{"compound": "cubic SrTiO3", "space_group": "Pm-3m", "system": "(110) in-plane biaxial strain of +2%", "method": "rigid-ion Morse (force field)", "strain energy [meV atom⁻¹]": 10.19, "half-trace of the in-plane stress tensor (compression negative) [GPa]": 6.556}
{"compound": "2H-GaSb", "method": "r2SCAN+D3(BJ)", "calculated smallest valence-to-conduction band gap at the same k-point [eV]": 0.446, "measured": "GaSb (P63mc): band gap 0.84 eV (nanostructure, monochromated valence EELS onset)"}
{"compound": "Hf4S7Se", "space_group": "R3m", "method": "DFT-LDA", "remark": "doubtful: it includes the strain energy of another functional's geometry", "E_form [eV per atom]": -1.6}
{"compound": "HgZnSTe", "space_group": "P3m1", "method": "GGA-PBE", "remark": "doubtful: it includes the strain energy of another functional's geometry", "E_form [eV per atom]": -0.3}
{"compound": "SrFe2HfO6", "space_group": "R3", "system": "(0001) in-plane biaxial strain of +1%", "method": "r²SCAN", "largest single-site spin moment (m_max) [μB]": 3.981, "strain energy [meV atom⁻¹]": 2.371, "half-trace of the in-plane stress tensor (compression negative) [GPa]": 3.419}
{"compound": "W2Ta3", "space_group": "Fmmm", "method": "EAM (force field)", "lowest zone-centre optic mode frequency (negative when imaginary) [cm^-1]": 54.00}
{"compound": "Ge3Si", "space_group": "R3m", "method": "MACE-MPA-0 (machine-learned potential)", "atomic volume [Å³ per atom]": 22}
{"compound": "BaSrTi2O6", "space_group": "Fm-3m", "system": "+1% uniaxial strain along [110]", "method": "GGA-PBE", "strain energy [meV atom⁻¹]": 1.011, "σ_uniaxial (tensile > 0) [GPa]": 2.644}
{"compound": "HfNbVSi6", "space_group": "P2", "method": "GGA-PBE", "DOS near EF (about ±0.2 eV) [states/eV per atom]": 0.277}
{"compound": "KCrAs2O7", "space_group": "C2", "system": "(001) plane strained biaxially by -4.5%, remaining dimensions unchanged", "method": "GGA-PBEsol", "largest single-site spin moment (m_max) [μB]": 2.736, "strain energy [meV atom⁻¹]": 30.88, "half-trace of the in-plane stress tensor (compression negative) [GPa]": -6.222}
{"compound": "Mg2AuIn", "space_group": "Pmm2", "method": "LAK", "remark": "doubtful: it includes the strain energy of another functional's geometry", "E_form [eV per atom]": -0.2}
{"compound": "K2Hg3Si2S8", "space_group": "C2", "method": "GGA-PBEsol", "E_form [eV per atom]": -0.7}
{"compound": "Al5NP2As2", "space_group": "R3m", "method": "HSE03", "calculated band gap [eV]": 0.5}
{"compound": "CoTi", "space_group": "Pm-3m", "method": "GGA-PBEsol", "density [g/cm^3]": 7.002, "mean nearest-neighbour distance [angstrom]": 2.543, "lattice parameter a [angstrom]": 2.937, "Ti-site bond length averaged over the 8 nearest neighbours [angstrom]": 2.543, "measured": "a = 2.993 Å (B2)"}
{"compound": "MgZn2S2Se", "space_group": "P3m1", "system": "at 4 GPa", "method": "GGA-PBE", "lattice parameter a [angstrom]": 3.897, "unit-cell parameter c [angstrom]": 9.572, "density [g/cm^3]": 3.932, "mean nearest-neighbour distance [angstrom]": 2.347, "minimum first-shell distance around Se [angstrom]": 2.416, "maximum first-shell bond length around selenium [angstrom]": 2.539}
{"compound": "Al4PAs2Sb", "space_group": "Amm2", "method": "GGA-PBE", "atomic volume [Å³ per atom]": 24}